h-BN in P6<sub>3</sub>/mmc, hexagonal, +1.5% shear, axes [0001] and [1-100]
functional: GW (G₀W₀@HSE06)
calculated E<sub>g</sub>: 6.5 eV
measured: unstrained BN (hexagonal, P63/mmc): band gap = 6.4 eV (approximate)

La1 N1 S1 Sr1 in R3m, rhombohedral, lattice fixed to that of CaLaNS
functional: HSE06
calculated E<sub>g</sub>: 2.5 eV

Bi2AsS in R-3m
functional: LDA
calculated E<sub>g</sub>: 0.0 eV

Ba1 Sr1 Zn4 in Immm, orthorhombic
functional: HISS
calculated E<sub>g</sub>: 0.0 eV

MgSe in Pmmn
functional: HSE06
calculated E<sub>g</sub>: 3.6 eV
measured: MgSe (zincblende, F-43m): band gap = 4.0 eV

La3 Mg1 Y2 in P4/mmm, tetragonal, uniaxial ε_[110] = +1.5%, ε<sub>⊥</sub> = 0
functional: r2SCAN
remark: doubtful: it relaxed to a cell whose proportions differ from the given one's by over 8%
calculated E<sub>g</sub>: 0.0 eV

N2 Si1 Zn1 in R3m, rhombohedral, under 10 GPa
functional: PBEsol+U
calculated E<sub>g</sub>: 1.1 eV

Mg6ZnGa in Pm-3
functional: HSE06
calculated E<sub>g</sub>: 0.0 eV

Tl2SCl6 in Fm-3m, on the lattice of Cs2SCl6
functional: DD-r2SCANH
calculated E<sub>g</sub>: 3.8 eV

scheelite-type YVO<sub>4</sub>, uniaxial ε_[001] = +2%, ε<sub>⊥</sub> = 0
functional: AM05
calculated E<sub>g</sub>: 2.8 eV
measured: unstrained YVO4 (I41/amd): band gap = 3.5 eV (host of activated phosphor)

Mo1 O6 Rb1 Se1 in P312, trigonal
functional: WC
calculated E<sub>g</sub>: 0.0 eV

Al1 Ba2 Cl1 O3 in P4/nmm, tetragonal
functional: BEEF-vdW
calculated E<sub>g</sub>: 3.2 eV

pyroxene-type BiGaO<sub>3</sub>, +1.2% [001] uniaxial strain
functional: HSE06
calculated E<sub>g</sub>: 3.2 eV

Al1 Cu1 Se2 in P4<sub>2</sub>/m, tetragonal, +1.5% (001) biaxial strain
functional: r2SCANh
calculated E<sub>g</sub>: 3.5 eV
measured: unstrained Al1 Cu1 Se2 (chalcopyrite, I-42d): band gap = 2.71 eV

Ru2 Si3 in I4/mmm, tetragonal
functional: rev-vdW-DF2
calculated E<sub>g</sub>: 0.0 eV
measured: Ru2 Si3 (Pbcn): band gap = 0.84 eV (single crystal, photothermal deflection spectroscopy)

Pb1 Se1 Sn1 Te1 in P2/m, monoclinic
functional: HSE06
calculated E<sub>g</sub>: 0.2 eV